According to r2SCAN+rVV10, IrO2F2 (P21/c, No. 14) has a formation energy from the elements of -1.09 eV/atom.
In the lab, PbS3O6 (phase not stated) shows a formation enthalpy of -283 kcal/mol, or -1.227 eV/atom (298 K). At the PBE level, PbS3O6 (C2, No. 5) shows a formation energy from the elements of -1.10 eV/atom.
In the lab, LiBO2 (P21/c) shows a formation enthalpy of -1032.2 kJ/mol (298.15 K). According to HSE06, α-LiBO2 has a formation energy from the elements of -2.47 eV/atom.
According to r2SCAN+rVV10, Ba4ThSb2Se3 (R3m, No. 160) has a formation energy from the elements of -1.90 eV/atom.
At the PBE level, KMoSe2 (Fd-3m) shows a formation energy from the elements of -0.53 eV/atom.
According to r2SCAN+U, LiV3O6 (P1, No. 1) has a formation energy from the elements of -2.46 eV/atom.
At the r2SCAN level, ScTiNi2Sn2 (R3m) shows a formation energy from the elements of -0.61 eV/atom.
In the lab, TiMn2 (P63/mmc) shows a formation enthalpy of -86.75 kJ/mol (298 K, drop calorimetry). At the r2SCAN level, TiMn2 (P63/mmc) (no spin) shows a formation energy from the elements of 0.02 eV/atom.
At the r2SCAN+U level, MgCd2Fe3O8 (C2/m, No. 12) shows a formation energy from the elements of -1.70 eV/atom.
According to PBE, CuAu-type NbIr has a formation energy from the elements of -0.54 eV/atom.
When NaMgF3 (Pnma) is measured, the formation enthalpy is -1716 kJ/mol (298 K). At the PBE0 level, NaMgF3 (R3c, No. 161) shows a formation energy from the elements of -3.37 eV/atom.
At the r2SCAN+rVV10 level, NiFeO2(OH) (R3m, No. 160) shows a formation energy from the elements of -1.36 eV/atom.